With r²SCAN, we obtain for Bi3ScO6 in R-3, no. 148 a formation energy from the elements of -1.8 eV per atom. Calculations on FeZr3I3 in P2_1/m, no. 11 with r²SCAN+rVV10 yield a formation energy from the elements of -0.7 eV per atom. Calculations on ilmenite-type zinc metastannate in R-3, no. 148 with HSE yield a formation energy from the elements of -1.6 eV per atom. Calculations on ScHfN2 in R-3m, no. 166 with r²SCAN yield a formation energy from the elements of -2.1 eV per atom. With r²SCAN, we obtain for HfIrSi in Pnma a formation energy from the elements of -1.2 eV per atom. Calculations on Fe31Pd32Cu in I4/mmm, no. 139 with r²SCAN yield a formation energy from the elements of -0.1 eV per atom. With r²SCAN, we obtain for MgGaF5 in C2/c, no. 15 a formation energy from the elements of -3.2 eV per atom. Measurements on LiF (Fm-3m) find a formation enthalpy of -616 kJ/mol (298 K). Calculations on LiF in Fm-3m (no spin) with r²SCAN yield a formation energy from the elements of -3.2 eV per atom. With r²SCAN, we obtain for ScMnSi in Pnma a formation energy from the elements of -0.7 eV per atom. Measurements on BaCeO3 (Pnma) find a formation enthalpy of -1690 kJ/mol (298.15 K, solution calorimetry in HCl + KI). Calculations on rhombohedral BaCeO3 in R-3c with HSE06+D3 yield a formation energy from the elements of -3.3 eV per atom. Calculations on RuTeSe in P2_13, no. 198 with r²SCAN+rVV10 yield a formation energy from the elements of -0.5 eV per atom. Calculations on HfFeSi in Pnma, no. 62 with GGA-PBEsol yield a formation energy from the elements of -0.8 eV per atom. With r²SCAN, we obtain for Li3LaAs2 in P-3m1 a formation energy from the elements of -1.2 eV per atom. With r²SCAN+rVV10, we obtain for Cu2GaAlO4 in P-3m1, no. 164 a formation energy from the elements of -1.9 eV per atom. With r²SCAN+rVV10, we obtain for Nb2MoO6 in P-31m a formation energy from the elements of -2.5 eV per atom. With HSE, we obtain for Li5TiP3 in C2/c, no. 15 a formation energy from the elements of -0.8 eV per atom. Calculations on olivine MnFeSiO4 with r²SCAN+U yield a formation energy from the elements of -2.4 eV per atom. With r²SCAN, we obtain for Hf3PdC in Cmcm, no. 63 a formation energy from the elements of -0.8 eV per atom. With r²SCAN, we obtain for HfAuGa in P-6m2, no. 187 a formation energy from the elements of -0.6 eV per atom. With r²SCAN+rVV10, we obtain for LaRuGa3 in I4mm, no. 107 a formation energy from the elements of -0.5 eV per atom. With r²SCAN, we obtain for Ca4Os6O19 in I23, no. 197 a formation energy from the elements of -1.8 eV per atom. With LDA, we obtain for Zr2Ir in I4/mcm, no. 140 a formation energy from the elements of -0.7 eV per atom. In the lab, Sb2Te3 (R-3m) shows a formation enthalpy of -13.9 kcal/mol (298 K, EMF). With r²SCAN+rVV10, we obtain for rhombohedral Sb2Te3 in R-3m (no spin) a formation energy from the elements of -0.1 eV per atom. With r²SCAN, we obtain for Y2Ni2In in P4/mbm a formation energy from the elements of -0.5 eV per atom.